Calculations on tetragonal TaSiAs in P4/nmm, #129 with PET-OMat-S (machine-learned potential) yield an E_f of -0.50 eV/atom. Calculations on a (11-20)-oriented surface of rhombohedral Ge₂TeSe in R3m, #160 (t_film = 8.1 Å) with DFT-PBEsol yield an ionisation energy of 4.72 eV. Calculations on a neutral Sn vacancy (next to 3 Ge and 1 Si) in Sn3Ge3Si4 in Cm (30-atom cell) with hybrid DFT (HSE06) (remark: doubtful: the moment doesn't fit the electron count, so bands are partly filled on this k-mesh) yield a calculated highest occupied to lowest unoccupied eigenvalue gap of 0.000 eV, a net spin magnetization integrated over the cell of 0.999 μ_B and a largest local magnetic moment (spin contribution) of 0.067 μ_B. With DFT (LDA), we obtain for Ta2O5 in Pbam a cell volume per atom of 16.6 A^3/atom. Experiment gives Ta2O5 (Pmmm) a volume of 12.73 Å³/atom (diffraction).